Computed values

DFT (PBEsol) run on Y2Sb in P4/nmm, no. 129 finished: atomic volume = 27.2 A^3/atom
DFT (r2SCAN) run on NaAlPb2O6 in R3 finished: atomic volume = 12.2 A^3/atom
DFT (r2SCAN) run on L12 TiIr3 in Pm-3m finished: C44 = 246.4 GPa, isotropic Poisson ratio (VRH) = 0.257, speed of sound (longitudinal, polycrystalline) = 5.612 km/s, isotropic aggregate VS = 3.211 km/s, Debye temperature from elastic wave velocities = 437.1 K
PET-OMAD-S (machine-learned potential) run on WAlO4 in Cmmm, no. 65 finished: atomic volume = 9.9 A^3/atom [experiment: WAlO4 (C2/m): volume = 9.78 Å³/atom (diffraction)]
DFT (PBEsol) run on In2GaP2Sb in I-4m2, no. 119, 1 GPa (remark: doubtful: the gap is so narrow that the bands may be crossed or inverted) finished: theoretical electronic band gap = 0.10 eV
SOGGA11 run on Ga3AlSb4 in Amm2 finished: atomic volume = 29.1 A^3/atom
DFT (PBEsol) run on Pb2Zn2S3Se in R-3m, no. 166 finished: lowest zone-center optical phonon frequency (negative if imaginary) = -91.40 cm⁻¹
optB88-vdW run on Mg2Cd2STe3 in Cm, no. 8, (001) biaxial strain, ε = -2.4% finished: theoretical min. direct gap = 1.116 eV
DFT (r2SCAN) run on HgCd4STe4 in R3m, no. 160 finished: orientationally averaged effective hole mass (harmonic average) = 0.122 mₑ
vdW-DF2 run on CO2 in Pa-3 (remark: without LO-TO splitting) finished: highest-frequency Γ mode without LO–TO splitting = 2295 cm⁻¹ [experiment: CO2 (alpha-CO2 (cubic), Pa-3): highest zone-centre phonon = 2344 cm⁻¹ (film, 65 K, infrared transmission spectroscopy)]
DFT (PBEsol) run on Pd2Ni4Zn5Cd in I4/mmm finished: speed of sound (longitudinal, polycrystalline) = 4.973 km/s, isotropic aggregate VS = 2.426 km/s, Debye temperature from elastic wave velocities = 347.4 K
hybrid DFT (HSE06) run on Pb3Si2C3 in Fmm2, no. 42 (remark: without LO-TO splitting) finished: highest-frequency Γ mode without LO–TO splitting = 916 cm⁻¹
r²SCAN+rVV10 run on Cs2SrMnI4Br2 in I4/mmm, no. 139 (remark: doubtful: the cell and its end members may not have kept one structure) finished: Cs2SrMnBr6–Cs2SrMnI6 mixing energy (Fm-3m endmembers as reference) = 1.760 meV/atom
rVV10 run on Ni2InF8 in C2/m, no. 12 (remark: not the ground state; doubtful) finished: GH = 27.94 GPa, Young's modulus (Voigt–Reuss–Hill average) = 74.50 GPa, isotropic Poisson ratio (VRH) = 0.333
DFT (r2SCAN) run on Ta2V3Mn in R-3m, no. 166 finished: lowest zone-center optical phonon frequency (negative if imaginary) = 160.8 cm⁻¹
DFT (r2SCAN) run on CaFe2Al3 in P4/mmm finished: DOS within ~0.2 eV of EF = 0.510 states/eV per atom, spin polarisation near the Fermi level = -31.73 %, maximum spin magnetic moment on a single atom = 2.411 Bohr magnetons